Calculated properties

Compound, Space group, experiment, Theory, Volume per atom [Å^3/atom]
orthorhombic potassium niobate (KNbO₃), "Amm2, No. 38", volume 12.94 Å³/atom (diffraction), HSE, 13.0
Zr8Pt2InGa5, I4/mmm, -, HSE, 18.9
monoclinic Sr₂SnRuO₆, "C2/m, No. 12", -, r²SCAN, 12.8
stibnite antimony trisulfide, "Pnma, No. 62", volume 24.37 Å³/atom (diffraction), r2SCAN+D3(BJ), 24.5
orthorhombic RbCO, "Fmmm, No. 69", -, GGA-PBEsol, 18.0
monoclinic Cd₂Si₂AsP₃, "C2, No. 5", -, r²SCAN, 21.9
D024 ZrPd₃, "P6₃/mmc, No. 194", volume 15.74 Å³/atom (diffraction), SevenNet-l3i5 (machine-learned potential), 16.5
rhombohedral Ga₅NP₃As, "R3m, No. 160", -, PET-OMAD-S+D3(BJ) (machine-learned potential), 18.3
ZrNbGa, I4/mmm, -, GGA-PBEsol, 18.4
tetragonal MgV₂Ir₃, "P4/mmm, No. 123", -, GGA-PBEsol, 14.0
tetragonal Ti₂W₂CN, "I4̄m2, No. 119", -, PET-OMAD-S (machine-learned potential), 12.2
Sc3Ti3FeBiSb, P-6, -, GGA-PBEsol, 19.7
Sc3As2Te, C2/m, -, GGA-PBEsol, 21.3
monoclinic ordered HfTe₁.₅Se₀.₅, "Pm, No. 6", -, rev-vdW-DF2, 29.2
monoclinic ordered Fr₂Sb₀.₅As₂.₅, "Cm, No. 8", -, PET-MAD-S 1.6 (machine-learned potential), 45.6
tetragonal barium zirconate (BaZrO₃), "I4/mcm, No. 140", BaZrO3 (Pm-3m): volume 14.73 Å³/atom (diffraction), WC, 14.6
RbMn3Cr2S8, C2/m, -, SevenNet-l3i5 (machine-learned potential), 18.6
rhombohedral Y₂Pt₆P, "R3̄m, No. 166", -, MACE-MPA-0 (machine-learned potential), 17.8
Zr5Mo, P-1, -, HSE, 21.9
Au5Cu, P4/mmm, -, EAM (force field), 15.9
monoclinic Cr₂AsPS₈, "Cm, No. 8", -, r2SCAN+rVV10, 20.6
rhombohedral Ta₄Mo, "R3̄m, No. 166", -, MS0, 17.1
K2S2O5, P21/m, volume 17.50 Å³/atom (diffraction), SevenNet-l3i5 (machine-learned potential), 18.7
cubic LiPtSn, "F4̄3m, No. 216", -, GGA-PBEsol, 19.2